First-principles data

rosiaite-type lead metaantimonate, at a pressure of 7.5 GPa / GGA-PBEsol / V/N: 13.7 A^3/atom; vs measured: PbSb2O6 (P-31m) at ambient pressure: volume 14.49 Å³/atom (diffraction)
lanthanum gold silicide (LaAu₆Si₂) [P4/mmm, tetragonal] / GGA-PBEsol / V/N: 18.1 A^3/atom
Mg-Sc-Ir compound MgSc₂Ir [P4/mmm, tetragonal], under biaxial strain of +1% in the (110) plane / r²SCAN / V/N: 20.7 A^3/atom
C₃Se₈ [P1̄, triclinic], at a pressure of 1.5 GPa / r²SCAN+D3(BJ) / V/N: 21.9 A^3/atom
lanthanum ruthenium iron silicide (La₂RuFeSi₄) [Amm2, orthorhombic] / r²SCAN / V/N: 18.6 A^3/atom
rhombohedral AgBiSe2 [R-3m] / GGA-PBEsol / V/N: 23.8 A^3/atom; vs measured: volume 24.77 Å³/atom (diffraction)
SrAl2TiO6 [R32] / SevenNet-l3i5 (machine-learned potential) / V/N: 10.3 A^3/atom
Hg₂Ge₂As₃P [C2, monoclinic] / GGA-PBEsol / V/N: 24.5 A^3/atom
Ru-Ag-Cu compound RuAgCu₂ [P2/m, monoclinic], under biaxial strain of +2.4% in the (001) plane / OFR2 / V/N: 13.8 A^3/atom
demicheleite-(Cl) (bismuth thiochloride) / rev-vdW-DF2 / V/N: 25.7 A^3/atom; vs measured: volume 25.33 Å³/atom (diffraction)
yttrium cobalt tungsten oxide (Y₂CoWO₆) [R3̄, rhombohedral], ferromagnetic order / r²SCAN+rVV10 / V/N: 11.5 A^3/atom
Ti-Nb-Fe compound Ti₃NbFe [C2/m, monoclinic] / MACE-MPA-0 (machine-learned potential) / V/N: 15.6 A^3/atom
lutetium polonide [Fm3̄m, cubic] / OFR2 / V/N: 29.0 A^3/atom; vs measured: volume 29.20 Å³/atom (diffraction)
Ir-Cu-Zn-Ga compound IrCuZnGa [I4̄m2, tetragonal] / GGA-PBEsol / V/N: 13.2 A^3/atom
NiO [Fm-3m], spins alternating (111) planes / GGA-PBEsol / V/N: 8.7 A^3/atom; vs measured: NiO (Fm-3m): volume 9.12 Å³/atom (diffraction)
tantalum disulphide [R3m, rhombohedral], at a pressure of 6 GPa / r²SCAN+rVV10 / V/N: 17.8 A^3/atom; vs measured: TaS2 (Fmm2) at ambient pressure: volume 35.06 Å³/atom (diffraction)
calcium indium vanadium fluoride (CaInVF₆) [P312, trigonal] / HSE / V/N: 18.4 A^3/atom
lead tin zinc telluride (PbSn₂ZnTe₄) [P4mm, tetragonal], at a pressure of 2 GPa / r²SCAN / V/N: 29.8 A^3/atom
potassium hexafluorophosphate [R3̄, rhombohedral] / PET-OMat-S+D3(BJ) (machine-learned potential) / V/N: 13.4 A^3/atom; vs measured: KPF6 (Pa-3): volume 14.32 Å³/atom (diffraction)
cadmium mercury zinc selenide (CdHg₃Zn₄Se₈) [P3m1, trigonal], under biaxial strain of -1.6% in the (101̄0) plane / HSE / V/N: 25.8 A^3/atom
Zr-Rh-Ga compound ZrRhGa [P6₃/mmc, hexagonal] / HISS / V/N: 16.6 A^3/atom
barium hexafluoroiridate(IV) [R3̄m, rhombohedral] / SevenNet-0 (machine-learned potential) / V/N: 15.6 A^3/atom; vs measured: BaIrF6 (R-3): volume 14.38 Å³/atom (293 K, diffraction)
Co6InSb [P4/mmm] / GGA-PBEsol / V/N: 12.4 A^3/atom
Ag₂BiSbSe₄ [Cmme, orthorhombic] / PET-MAD-S 1.6 (machine-learned potential) / V/N: 24.6 A^3/atom
tantalum niobium carbide (TaNbC₂) [P6̄m2, hexagonal], at a pressure of 20 GPa / MS0 / V/N: 10.5 A^3/atom
hafnium vanadium oxide (HfVO₄) [I4₁md, tetragonal], ε_[100] = +1.5%, uniaxial / MACE-MPA-0 (machine-learned potential) / V/N: 11.7 A^3/atom
Mg2HfPb [P4/mmm] / SCAN+rVV10 / V/N: 21.1 A^3/atom
Ce-Li-In compound CeLi₂In [Fm3̄m, cubic] / SevenNet-0 (machine-learned potential) / V/N: 21.4 A^3/atom
Pb₂CaNSb [P4/mmm, tetragonal] / r²SCAN / V/N: 24.8 A^3/atom
Ca-Pt-Au compound CaPt₂Au₄ [I4/mmm, tetragonal], ε_[110] = -2.4%, uniaxial / r²SCAN / V/N: 18.4 A^3/atom
germanium carbide [P6̄m2, hexagonal] / r²SCAN / V/N: 11.1 A^3/atom
krypton [Fm3̄m, cubic] / DFT-LDA / V/N: 37.8 A^3/atom